cubic Li-Ni-Ga compound LiNiGa2 (space group Fm-3m, #225), at the lattice parameters of LiPtGa2 / PBE / lowest optical phonon at the zone centre (negative if imaginary) 102.6 cm⁻¹
HfSnO4 (space group P-421m) / r2SCAN / hole mass (harmonic mean over directions) 1.701 m_e
tetragonal PbLaScO4 (lead lanthanum scandium oxide) (space group I4mm, #107) / PBEsol / mean electron mass 0.49 electron masses
C15 ZrV2 / PBEsol / volume 16.1 Å³ per atom [observed: volume 17.01 Å³/atom (diffraction)]
tetragonal Cu2InGaTe4 (copper indium gallium telluride) (space group I-4, #82), +1.5% axial strain in the [001] direction / PBE0 / calculated smallest direct gap 1.707 eV [observed: Cu2InGaTe4 (alloy, I-42d): band gap 1.27 eV (film, optical absorption)]
monoclinic In5AlN4P2 (space group Cm, #8) / PBE (remark: doubtful) / shear modulus (Hill average) 43.92 GPa / Young's modulus (Hill average) 114.0 GPa / Poisson's ratio (Hill average) 0.298 / Vickers hardness (empirical estimate) 6.632 GPa / longitudinal speed of sound in a polycrystal 5.273 km/s / transverse speed of sound in a polycrystal 2.829 km/s
Mn4Co4CN (space group P4/mmm) / r2SCAN / net moment 2.06 μB per atom
4H-Ge / Tersoff (force field) (remark: without LO-TO splitting) / top optical phonon 330 cm⁻¹ [observed: Ge (diamond cubic, Fd-3m): highest zone-centre phonon 300.5 cm⁻¹ (300 K, micro-Raman spectroscopy)]
rhombohedral GaAl4PAs4 (space group R3m, #160) / GFN1-xTB (tight binding) (remark: without LO-TO splitting) / top optical phonon 419 cm⁻¹
rhombohedral CoNi2TeO6 (space group R3, #146), +3% biaxial strain in (0001), no Poisson relaxation / PBE / mean distance to the nearest neighbour 2.046 Å / shortest distance from Te to its first shell of neighbours 2.036 Å / longest distance from Te to its first shell of neighbours 2.047 Å
HfTiN2Cl2, nanosheet, at the lattice parameters of HfZrN2Cl2 / PBEsol (remark: doubtful) / ionization potential 7.10 eV
rhombohedral Ga5PAs4 (space group R3m, #160), +1% isotropic strain within the (0001) plane / PET-OMat-S (machine-learned potential) / energy relative to the unstrained cell 2.081 meV/atom / mean in-plane stress, positive in tension 1.408 GPa